First-principles data

[DFT (PBEsol)] Hg2GeSe4 (I-4), +1.5% biaxial strain in the (100) plane: cell volume per atom = 26.4 A^3/atom [observed: unstrained Hg2GeSe4 (I-4): volume 25.87 Å³/atom (150 K, diffraction)]
[DFT (PBE)] Sn2ZnMnO6 (R3): largest atomic spin magnetic moment = 4.441 μB
[PET-OMat-S+D3(BJ) (machine-learned potential)] TiSn2S3Se3 (P3m1): isotropic shear modulus μ (Hill approximation) = 20.61 GPa, Hill Young's modulus E_H = 52.79 GPa, single-crystal elastic constant C11 = 110.6 GPa, single-crystal elastic constant C12 = 39.48 GPa, single-crystal elastic constant C13 = 16.35 GPa, single-crystal elastic constant C33 = 43.24 GPa
[LAK] lutetium niobate (P-4m2): hole eff. mass (directional harmonic avg.) = 1.491 m0
[PBE+SOC] WSiC2 (R3m), +0.75% uniaxial strain along [0001]: electronic DOS in a window of about ±0.2 eV centered on the Fermi energy = 0.374 states/eV per atom, mean magnitude of the group velocity on the Fermi surface = 3.378 10⁵ m/s
[PBEsol0] HgCd2Te3 (P3m1): theoretical lowest direct band-gap energy E_dir = 1.244 eV
[DFT (PBEsol)] Ga6P3As2Sb (Cm), +2% biaxial strain in the (010) plane: distance from P to its farthest first-shell neighbor = 2.453 Å, ε_⊥ (normal to the (010) plane) = -0.997 %
[DFT (PBEsol)] CoCdO2 (P-4m2) (remark: not the ground state): bulk elastic modulus = 126 GPa
[DFT (PBEsol)] LaSb2 (Cmce), -2.4% biaxial strain in the (001) plane: distance from Sb to its farthest first-shell neighbor = 3.488 Å, ε_⊥ (normal to the (001) plane) = 2.978 %
[DFT (PBE)] aluminum nitride: lowest Γ-point phonon frequency excluding acoustic modes (imaginary reported as negative) = 237.4 1/cm
[DFT (PBEsol)] MgZnO2 (P4/mmm), -1.5% biaxial strain in the (001) plane: ε_s = 15.9
[GW (G0W0 from PBE)] half-Heusler CoTiAs (F-43m), +3% shear strain between [001] and [110]: theoretical lowest direct band-gap energy E_dir = 2.376 eV
[DFT (PBE)] AlSnAsSe (P4/mmm): heat of formation = -0.21 eV/atom
[DFT (LDA)] GeBi2Ga2Te7 (P3m1), at 3 GPa: cell volume per atom = 26.4 A^3/atom
[DFT (PBE)] CrTa (Cmmm): heat of formation = 0.15 eV/atom
[DFT (r2SCAN)] Sb2SeTe2, 2D sheet (remark: doubtful): IP = 5.02 eV
[DFT (r2SCAN)] MnMgRbF6 (Imma): theoretical gap between occupied and unoccupied bands at the sampled k-points (may overestimate the band gap, reported as 0 below 0.1 eV) = 1.12 eV
[DFT (PBE)] ZnCuRh4O8 (F-43m): lattice parameter along the a axis = 8.617 Å, density = 6.939 g/cm3, average nearest-neighbor distance = 2.040 Å, shortest Zn nearest-neighbour distance = 2.019 Å, distance from Zn to its farthest first-shell neighbor = 2.019 Å
[LAK] WNbO4 (Cmmm): electronic DOS in a window of about ±0.2 eV centered on the Fermi energy = 0.471 states/eV per atom
[PET-OMat-S+D3(BJ) (machine-learned potential)] GaIn3Se2S2 (P3m1), -1% biaxial strain in the (0001) plane: total energy per atom referenced to zero strain = 1.478 meV per atom, average of the two in-plane principal stresses (tension taken as positive) = -0.909 GPa
[AM05] α-lithium nitride, -0.5% biaxial strain in the (0001) plane: CBM effective mass = 0.28 m0
[mBJ] SnGe3Si2N8 (Pm): theoretical lowest direct band-gap energy E_dir = 3.497 eV
[HSE06@PBE] LaLuO3 (P3m1), +1.6% uniaxial strain along [0001], other dimensions held: theoretical lowest direct band-gap energy E_dir = 5.970 eV [observed: unstrained LaLuO3 (perovskite, Pnma): optical gap 5.6 eV]
[PET-OMat-S (machine-learned potential)] Al8As7Bi (Pmm2): cell volume per atom = 24.6 A^3/atom